Calculated properties

A15 V3Ge; MS2; lattice constant a 4.719 Å [expt.: a = 4.769 Å (beta-W type (A15), X-ray diffraction)]
perovskite BaZrS3 (Pnma); DFT-HSE06; lattice constant a 7.116 Å; lattice constant b 9.989 Å; lattice constant c 7.007 Å [expt.: a = 7.064, b = 9.984, c = 7.022 Å (powder X-ray diffraction, on the paper's own axes)]
sulvanite VCu3S4 (P-43m); LAK; lattice constant a 5.468 Å [expt.: a = 5.37 Å (cubic, primitive cell)]
brannerite-type V2MgO6; AM05 (remark: it relaxed far from the starting structure); lattice constant a 10.046 Å; lattice constant b 3.482 Å; lattice constant c 6.996 Å; cell angle β 97.83 degrees [expt.: a = 9.296, b = 3.5, c = 6.741 Å (monoclinic brannerite-type, powder XRD, on the paper's own axes)]
cuprostibite (Cu2Sb); PBE0; lattice constant a 3.997 Å; lattice constant c 6.161 Å [expt.: a = 4.001, c = 6.103 Å (295 K, powder XRD)]
CeCu2Si2 (I4/mmm); AM05; lattice constant a 4.027 Å; lattice constant c 9.706 Å [expt.: a = 4.1, c = 9.91 Å (X-ray powder diffraction)]
LaCu2 (P6/mmm); DFT-r2SCAN; lattice constant a 4.303 Å; lattice constant c 3.875 Å [expt.: a = 4.346, c = 3.807 Å (AlB2 type, X-ray powder diffraction)]
CoSb3 (Im-3); rVV10; lattice constant a 9.221 Å [expt.: a = 9.039 Å (skutterudite, 298 K)]
Pb2V2O11Se2 (P-1); LAK; lattice constant a 6.925 Å; lattice constant b 7.263 Å; lattice constant c 10.006 Å; cell angle α 96.71 degrees; cell angle β 93.34 degrees; cell angle γ 95.32 degrees
intermetallic YGa2 (P6/mmm); SCAN; lattice constant a 4.173 Å; lattice constant c 4.101 Å [expt.: a = 4.211, c = 4.112 Å (diffraction)]
Tl-2212 (Cu2CaBa2Tl2O8); rVV10; lattice constant a 3.886 Å; lattice constant c 30.229 Å [expt.: a = 3.85, c = 29.318 Å (Tl2212)]
rocksalt RbH (Fm-3m); optB88-vdW; lattice constant a 5.936 Å [expt.: a = 6.052 Å (rock-salt)]